Calculated properties

Formula  Space group  System  Functional  Remark  Result  lab value
zircon-type ScPO4  I41/amd  +2% biaxial strain in the (001) plane, other dimensions held  DFT-PBE  -  static dielectric constant 13.5  -
Al4PAs2Sb  Pmm2  -  DFT-PBEsol  -  calculated smallest direct gap 0.741 eV  -
Hg4MnO5  P3m1  -  PBE+U  -  largest spin moment on one atom 4.580 μB  -
Ge4Si  Imma  -1% biaxial strain in the (010) plane  GFN1-xTB (tight binding)  -  energy relative to the unstrained cell 2.044 meV/atom; mean in-plane stress, positive in tension -1.341 GPa  -
Cu2NiPt  Pmm2  -  MACE-MPA-0 (machine-learned potential)  -  lowest optical phonon at the zone centre (negative if imaginary) 96.44 cm⁻¹  -
GeSiO4  I-4  -3% biaxial strain in the (001) plane  DFT-PBEsol  -  energy relative to the unstrained cell 3.619 meV/atom; mean in-plane stress, positive in tension -1.071 GPa  -
Sn4Ge7Si  P3m1  +0.75% shear strain between [0001] and [11-20]  DFT-r2SCAN  -  mean distance to the nearest neighbour 2.525 Å; shortest distance from Sn to its first shell of neighbours 2.587 Å; longest distance from Sn to its first shell of neighbours 2.836 Å  -
AlInNAs  Pmm2  -  PET-MAD-S 1.6 (machine-learned potential)  without LO-TO splitting  highest zone-center phonon frequency 558 cm-1  -
Ta2LiNaO6  R32  -  DFT-PBEsol  -  bulk modulus 147 GPa  -
Sn3HfS6Se2  Cm  -  DFT-PBEsol  -  density 5.150 g/cm³; mean distance to the nearest neighbour 2.570 Å; lattice constant a 12.70 Å; lattice constant b 7.481 Å; lattice constant c 7.313 Å; β of the conventional cell 124.7 °  -
GaIn3Se4  P3m1  -  PBEsol+D3  -  shear modulus (Hill average) 17.59 GPa; Young's modulus (Hill average) 44.90 GPa; elastic constant C11 72.00 GPa; elastic constant C12 26.88 GPa; elastic constant C13 17.76 GPa  -
In4TeSeS2  Pm  -  DFT-PBEsol  -  mean electron effective mass 0.26 m_e  -
beta-ZnNi  Pm-3m  -  PBE+SOC  -  density of states within about 0.2 eV of the Fermi level 0.608 states/eV per atom; mean Fermi velocity 4.647 10⁵ m/s  -
Zn2HgSTe2  P3m1  -  DFT-r2SCAN  -  lowest optical phonon at the zone centre (negative if imaginary) 22.53 cm⁻¹  -
Pd2CaAs2  I4/mmm  -1.5% biaxial strain in the (001) plane  PET-OMat-S (machine-learned potential)  -  energy relative to the unstrained cell 3.059 meV/atom; mean in-plane stress, positive in tension -1.563 GPa  -
tantalum disulfide  -  ultrathin sheet, +2.4% biaxial strain in its plane  PET-OMAD-S (machine-learned potential)  without LO-TO splitting  highest zone-center phonon frequency 374 cm-1  -
Ba2LaTaO6  R-3  at 4 GPa  GW (G0W0@PBE)  -  calculated smallest direct gap 5.187 eV  -
VNaO2  C2/m  -0.5% biaxial strain in the (001) plane  DFT-PBEsol  -  longest distance from O to its first shell of neighbours 2.046 Å; strain normal to the (001) plane 0.302 %  -
WTaN2  Pmm2  +3% biaxial strain in the (010) plane  vdW-DF2  -  density of states within about 0.2 eV of the Fermi level 0.490 states/eV per atom; mean Fermi velocity 4.273 10⁵ m/s; energy relative to the unstrained cell 39.60 meV/atom; mean in-plane stress, positive in tension 17.61 GPa  -
ZrNbSr2O6  P4/mmm  -  PW91  -  volume 14.0 Å³/atom  -
NiZnTi2O6  R3  -  DFT-PBEsol  -  volume 10.0 Å³/atom  -
Ge2BiSb3Se8  Cm  -  GLLB-SC  -  mean electron effective mass 0.37 m_e  -
Zr3NbC2Ge2  Cmm2  -  DFT-r2SCAN  -  formation energy -0.18 eV/atom  -
elpasolite BiNaCs2F6  Fm-3m  -  PBEsol+D3(BJ)  -  volume 18.4 Å³/atom  volume 19.40 Å³/atom (diffraction)